{"formula": "rhombohedral FeBiO3", "sg": "R3c, rhombohedral", "case": "+3% [0001] uniaxial strain", "xc": "r2SCAN meta-GGA", "remark": "not the ground state", "maximum local spin moment [μ_B]": 4.123, "E_strain [meV/atom]": 3.941, "uniaxial tensile stress (negative in compression) [GPa]": 3.580, "experimental value": "unstrained FeBiO3 (rhombohedrally distorted perovskite, R3c): ordered moment = 4.11 μB (single crystal, for Fe)"}
{"formula": "orthorhombic ordered HgS0.5Se0.5", "sg": "Amm2, orthorhombic", "xc": "rev-vdW-DF2", "density ρ [g/cm^3]": 8.931, "nearest-neighbor distance averaged over all atoms [angstrom]": 2.694, "lattice parameter a [angstrom]": 3.843, "lattice parameter b [angstrom]": 3.752, "c-axis length [angstrom]": 13.21, "⟨d⟩ from the Hg site to its 5 NNs [angstrom]": 2.805}